Compound, Space group, System, Method, Result, lab value
BN, P-6m2, -, non-SCC DFTB+LJ (tight binding), calculated energy gap 3.9 eV, optical gap = 6.04 eV (deep-UV cryogenic micro-photoluminescence of the exciton)
Ga2In2S3Te, "Cm, No. 8", "freestanding sheet, 1 ML", LDA, valence band maximum below the vacuum level 5.6 eV, -
Ge2Sc2SeTe4, Cm, -, GGA-PBEsol, average volume per atom 27 A^3/atom, -
ordered Sn0.5Si0.5O2(100), "P-42_1m, No. 113", 8.9 Å thick film, HSE06@PBE, calculated energy gap 3.8 eV, -